1. Re₇Os (P6̄m2, No. 187): WC density of states within about 0.4 eV of the Fermi energy 0.801 states/eV per atom
2. NbRhIr₂ (P4/mmm, No. 123): LDA C13 240.3 GPa, C33 538.9 GPa, C44 253.3 GPa, Voigt-Reuss-Hill Poisson ratio ν_VRH 0.244, aggregate compressional wave velocity V_P 6.041 km s⁻¹, speed of sound (shear waves, polycrystal) 3.514 km s⁻¹
3. MnFeSe₂ (P4̄m2, No. 115): N12-SX maximum spin magnetic moment on a single atom 3.088 μB
4. Ni₂AuCd (P4/mmm, No. 123), -0.5% uniaxial strain along [100]: HSE06 frequency of the lowest Γ-point optical mode (negative values denote imaginary frequencies) 79.38 cm⁻¹
5. HfPtNiZn (F-43m), +1% biaxial strain in the (111) plane: r2SCAN (remark: without LO-TO splitting) top zone-centre optical mode 175 cm⁻¹
6. NbCuNi₆ (Cmmm, No. 65), at 4 GPa: BEEF-vdW average volume per atom 11.7 A^3/atom
7. LiHg2GaTe4 (I-42m): revM06 theoretical min. direct gap 2.547 eV
8. COS (R3m, No. 160), at 1.5 GPa: MACE-MPA-0+D3(BJ) (machine-learned potential) frequency of the lowest Γ-point optical mode (negative values denote imaginary frequencies) 109.2 cm⁻¹
9. Sr2MgTe3 (P-3m1): r2SCAN frequency of the lowest Γ-point optical mode (negative values denote imaginary frequencies) 59.54 cm⁻¹, average lattice thermal conductivity at 300 K 1.824 W/mK, phonon thermal conductivity κ_ph in the plane normal to c at 300 K 1.561 W/mK, c-axis lattice thermal conductivity at 300 K 2.351 W/mK, direction-averaged lattice contribution to the thermal conductivity at 300 K with every element isotopically pure 1.841 W/mK
10. CsBe₄P₂As (P4/mmm, No. 123): r2SCAN formation energy -0.41 eV atom⁻¹
11. MgBeSe₂ (Cm, No. 8): PBEsol long-wavelength refractive index n_∞ averaged over polarisation directions 2.349
12. ordered Cd₀.₅Mg₀.₅S₀.₇₅Se₀.₂₅ (Pmm2, No. 25): r2SCAN (remark: doubtful) directional harmonic mean hole mass ⟨1/m_h*⟩⁻¹ 0.568 m0
13. Mo₂IrCuAl₂ (F222, No. 22): PET-OMAD-S (machine-learned potential) Voigt–Reuss–Hill shear modulus 71.98 GPa, modulus of elasticity (Hill average) 192.4 GPa, Voigt-Reuss-Hill Poisson ratio ν_VRH 0.336, aggregate compressional wave velocity V_P 5.555 km s⁻¹, speed of sound (shear waves, polycrystal) 2.758 km s⁻¹, Debye temperature from elastic wave velocities 376.4 K
14. SrZn₂P₂ (P3̄m1, No. 164): PBEsol (remark: without LO-TO splitting) top zone-centre optical mode 298 cm⁻¹ [experiment: SrZn2P2 (P-3m1): highest zone-centre phonon 313 cm⁻¹ (film, Raman)]
15. ordered In₀.₅Al₀.₅Te (C2/m, No. 12): HSEsol average volume per atom 27.6 A^3/atom
16. BaCdOTe (P63mc): PBEsol average electron effective mass 0.18 m0
17. TaMoSi (Fmmm, No. 69): r2SCAN+SOC density of states within about 0.2 eV of the Fermi energy 0.752 states/eV per atom
18. YZr₂Al (P4/mmm, No. 123): r2SCAN density of states within about 0.2 eV of the Fermi energy 0.846 states/eV per atom, orientationally averaged unscreened plasma frequency 2.928 eV, basal-plane Drude plasma energy ħω_p 2.717 eV, Drude ħω_p (c-axis component) 3.309 eV, direction-averaged ρλ 22.74 10⁻¹⁶ Ω m², ab-plane ρ × λ 25.61 10⁻¹⁶ Ω m²
19. BaPdO3 (P63mc): MACE-MPA-0 (machine-learned potential) Voigt–Reuss–Hill shear modulus 28.34 GPa, modulus of elasticity (Hill average) 73.76 GPa, C11 105.1 GPa, C12 40.29 GPa, C13 27.93 GPa, C33 160.2 GPa
20. BiPS₂I₂ (Pm, No. 6), on the lattice of BiPSe2I2: PBEsol+D3 theoretical min. direct gap 1.317 eV
21. ordered In₀.₄Ga₀.₄Al₀.₂N (Imm2, No. 44): PET-OMAD-S+D3(BJ) (machine-learned potential) frequency of the lowest Γ-point optical mode (negative values denote imaginary frequencies) 88.05 cm⁻¹, average lattice thermal conductivity at 300 K 43.22 W/mK, direction-averaged lattice contribution to the thermal conductivity at 300 K with every element isotopically pure 44.36 W/mK
22. ordered Ge₀.₅Sn₀.₅O₂ (P2₁/c, No. 14): r2SCAN (remark: without LO-TO splitting) top zone-centre optical mode 803 cm⁻¹
23. NaSr₂Nb₃O₁₀ (P4/mmm, No. 123): PBEsol (remark: doubtful: the cell is unstable against strain in DFT) C11 284.5 GPa, C12 31.43 GPa, C13 49.25 GPa, C33 128.8 GPa, C44 -601.6 GPa
24. LiAuF₂ (R3̄m, No. 166): AFQMC atomisation energy per atom 3.664 eV atom⁻¹
25. Sn3GeTe4 (Pm): r2SCAN+rVV10 average volume per atom 31.3 A^3/atom
26. K₂BaSnI₆ (R3, No. 146), -1.6% uniaxial strain along [11-20]: HSE06 theoretical min. direct gap 3.652 eV, energy relative to the unstrained structure 0.382 meV atom⁻¹, uniaxial stress (+ tensile, − compressive) -0.152 GPa
27. CoPt₂ (Immm, No. 71): r2SCAN formation energy -0.11 eV atom⁻¹
28. Ti₃Fe₂Ni (P4/mmm, No. 123): AM05 density of states within about 0.4 eV of the Fermi energy 0.901 states/eV per atom
29. SnGe₂C (R3m, No. 160): PBEsol (remark: without LO-TO splitting) top zone-centre optical mode 595 cm⁻¹
30. Sr₃Bi₂O₈ (R3̄m, No. 166), on the lattice of Sr3V2O8: HSE06 theoretical electronic band gap 3.00 eV
31. YWO₄ (Cmmm, No. 65), -3% biaxial strain in the (001) plane: r2SCAN (remark: without LO-TO splitting) top zone-centre optical mode 868 cm⁻¹
32. BeAg2TiS4 (I-42m): HSE06 theoretical electronic band gap 1.97 eV